{"formula": "delafossite AgScO2", "sg": "R-3m", "xc": "HSEsol", "theoretical maximum gap around the Fermi energy [eV]": 3.578, "theoretical HOMO-LUMO gap [eV]": 3.578, "experiment": "optical gap = 3.8 eV (powder, diffuse reflectance)"}